Crystal, Space group, Case, Method, Result, experimental value
Pd2Se3, Pbcn, -, r2SCAN, D(E) averaged from about 0.4 eV below to about 0.4 eV above E_F 0.504 states/eV per atom, -
L10 PtCo, -, "Ni_Pt, on 1 of 16 sublattice sites", PBEsol, D(E) averaged from about 0.4 eV below to about 0.4 eV above E_F 1.173 states/eV per atom; DOS spin polarization near E_F -54.83 %; total spin moment per cell 36.17 Bohr magnetons; highest spin magnetic moment among all atomic sites 1.875 Bohr magnetons, -
wurtz-stannite GaCd2AgS4, -, "I_S (site 1 of 3), on 1 of 16 sublattice sites", r²SCAN+rVV10, theoretical maximum bandgap in the neighbourhood of the Fermi energy 1.441 eV; theoretical HOMO-LUMO energy gap ΔE_HL 0.000 eV, undoped GaCd2AgS4 (Pmn21): band gap = 2.15 eV (300 K)
Co5Rh3, P2/m, -, r2SCAN, mean nearest-neighbour (NN) distance of cobalt for a coordination number of 12 2.589 angstrom, -
Al3Cu(11-20) slab, R-3m, film thickness 7.0 Å, LDA, D(E) averaged from about 0.2 eV below to about 0.2 eV above E_F 0.362 states/eV per atom, -
Zn6Mg6Ca, P6/mmm, -, optB88-vdW, D(E) averaged from about 0.4 eV below to about 0.4 eV above E_F 0.305 states/eV per atom, -
AlGa2Zr6, -, "(10-10) film, film thickness ~13 Å, plane indexed on the ordered lattice, Si replacing the outermost Ga atoms", HSE06, work function φ 3.61 eV, -
stannite-type HgCu2GeS4, -, "Nb_Hg, on 1 of 5 sublattice sites", r²SCAN+D3(BJ)-ATM, theoretical HOMO-LUMO energy gap ΔE_HL 0.112 eV, -